CHA-type SiO2 / r2SCAN / theoretical lowest direct bandgap 6.57 eV [measured: SiO2 (P42/mnm): optical gap 8.75 eV (single crystal, 290 K, optical absorption threshold)]
Ac2BiI2 (space group R-3m) / vdW-DF3-opt2 / density 7.12 g/cc / E_compound − E_competing phases 12 meV/atom / total DOS at the Fermi energy 0.37 per eV per atom